DFT results

Crystal & Symmetry & Case & Functional & Remark & Result & experiment \\
\hline
PtS2Cl6 & P-1, no. 2 & - & rev-vdW-DF2 & - & electron effective mass m* 0.69 m₀ & - \\
Li2Ta2SeTe3 & P3m1 & - & HSE06 & - & computed band-gap energy 0.91 eV & - \\
Pt7Ir & Fm-3m & - & r2SCAN & - & V/N 15.1 Å3/atom & - \\
Al2CoY & Cmcm, no. 63 & - & r2SCAN & - & compression modulus 95 GPa & - \\
Fe3Pd5 & Cmmm & spins ferromagnetic & r2SCAN & - & average DOS within approximately ±0.4 eV of the Fermi level 0.703 states/eV per atom; spin polarization P close to the Fermi level -63.18 %; maximum local spin moment 3.395 μ_B & - \\
Al3CoNi & P3m1 & - & HSE06 & - & V/N 13.3 Å3/atom & - \\
Na2H4InO4F & P4/nmm, no. 129 & - & r2SCAN & - & V/N 12.3 Å3/atom & - \\
cinnabar-type HgO & - & +2% strain applied along the [11-20] axis & HSE06+D3 & doubtful: two programs disagree under rev-vdW-DF2 & computed direct band gap 2.840 eV & - \\
InS & Pnnm & - & r2SCAN & - & lattice parameter a 4.702 Å; b 10.67 Å; lattice parameter c 3.963 Å; ρ 4.908 g/cc; mean nearest-neighbor separation 2.525 Å; shortest bond length from S to its first coordination sphere 2.525 Å & a = 4.451, b = 10.65, c = 3.946 Å (orthorhombic, single crystal, 275 K, single-crystal X-ray diffraction, on the paper's own axes), density = 5.18 g/cm³ \\
ordered Mg0.4Cd0.4Zn0.2Te & Imm2, no. 44 & - & PBEsol & - & frequency of the lowest Γ-point optical mode (negative values denote imaginary frequencies) 27.91 1/cm; photon energy at which the absorption coefficient reaches 10 μm⁻¹ 2.422 eV; power reflection coefficient at 589 nm 27.89 %; refractive index at a wavelength of 589 nm 3.209; imaginary part of the refractive index at 589 nm 0.289; refractive index at a wavelength of 193 nm 1.249 & - \\
In4CoNi7 & P-6m2, no. 187 & - & PBEsol & - & formation energy per atom 0.00 eV/atom & - \\
CoPd2Ni & I4/mmm, no. 139 & - & PBEsol+DMFT & - & largest lasting magnetic moment of any d shell in the paramagnetic regime 1.837 μ_B; maximum equal-time d-shell moment 1.971 μ_B & - \\
ordered ZnSn0.5Ge0.5WO6 & P-3, no. 147 & - & GW (G0W0@r2SCAN) & - & computed band-gap energy 3.87 eV & - \\
BaN6 & P21/m, no. 11 & - & PBEsol & - & Θ_D (elastic) 260.9 K & - \\
Sc3YLi4Te8 & C2/m, no. 12 & - & PET-OMat-S (machine-learned potential) & - & G_VRH 25.69 GPa; VRH Young's modulus 63.89 GPa; Voigt-Reuss-Hill Poisson ratio ν_VRH 0.243; polycrystalline longitudinal sound velocity 3.906 km s⁻¹; v_t (polycrystal) 2.275 km s⁻¹; Θ_D (elastic) 251.7 K & - \\
Ag2CaGeS4 & I-42m, no. 121 & -1.5% strain applied along the [001] axis & PBEsol & - & V/N 20.6 Å3/atom & - \\
ordered ZnS0.25Se0.25Te0.5 & P-4m2, no. 115 & - & PBEsol & - & ρ 5.372 g/cc; mean nearest-neighbor separation 2.469 Å; lattice parameter a 4.101 Å; lattice parameter c 11.54 Å; mean Zn-site bond distance (CN = 4) 2.510 Å & - \\
YCrFeCoC & Pmmm & - & PBEsol & - & lattice parameter a 3.888 Å; b 3.892 Å; lattice parameter c 3.969 Å; ρ 7.402 g/cc; mean nearest-neighbor separation 2.114 Å; shortest bond length from C to its first coordination sphere 1.944 Å & - \\
B2 CoSi & - & ferromagnetically ordered & r2SCAN & - & magnetic moment 0.47 μB/atom & - \\
TaNaF6 & Fm-3m, no. 225 & ε_biax = +2% in the (111) plane & HSE06 & - & lattice parameter a 8.451 Å; ρ 3.503 g/cc; mean nearest-neighbor separation 1.958 Å; shortest bond length from Ta to its first coordination sphere 1.907 Å; longest Ta bond length in the first coordination shell 1.907 Å; lattice strain perpendicular to the (111) planes -2.694 % & unstrained TaNaF6 (Fm-3m): a = 8.28 Å (powder X-ray diffraction) \\
RuLaC2 & Cmcm, no. 63 & - & PBEsol & - & average DOS within approximately ±0.2 eV of the Fermi level 0.568 states/eV per atom & - \\
Fe6MnGe6 & P6/mmm, no. 191 & -2% strain applied along the [11-20] axis & PBEsol & - & magnetic moment 0.93 μB/atom & - \\
Mg2SiS4 & P-3m1, no. 164 & - & PBE0 & - & computed band-gap energy 4.09 eV & - \\
Pt4Co2FeMn & Pmm2, no. 25 & - & PBEsol & - & average DOS within approximately ±0.2 eV of the Fermi level 0.902 states/eV per atom; spin polarization P close to the Fermi level -7.68 %; maximum local spin moment 3.520 μ_B & - \\
CaMg2CdTe3Se & Fmm2 & - & HSE06 & - & V/N 27.1 Å3/atom & - \\
rock salt CdTe & Fm-3m, no. 225 & ε_biax = +1.5% in the (110) plane & LDA & - & average DOS within approximately ±0.2 eV of the Fermi level 0.513 states/eV per atom; Fermi-surface average of v_F 5.565 10⁵ m/s & - \\
Al3Ga4P6As & R3m, no. 160 & - & PET-OMat-S (machine-learned potential) & - & compression modulus 76 GPa & - \\
YGaI2Cl2 & P-1 & -2% biaxial strain in the (001) plane & rVV10 & - & V/N 34.4 Å3/atom & - \\
C2H12F6N6Ti & C2/m & - & SevenNet-0+D3(BJ) (machine-learned potential) & - & V/N 9.8 Å3/atom & - \\
PdSrF6 & R-3, no. 148 & - & r2SCAN & - & V/N 15.0 Å3/atom & - \\
RaMgBiH & P3m1 & - & DD-RSH-CAM & - & computed direct band gap 2.081 eV & - \\
foordite Nb2SnO6 & - & -1.2% strain applied along the [100] axis & PET-MAD-S 1.6 (machine-learned potential) & - & V/N 13.0 Å3/atom & unstrained Nb2SnO6 (C2/c): volume = 12.87 Å³/atom (diffraction) \\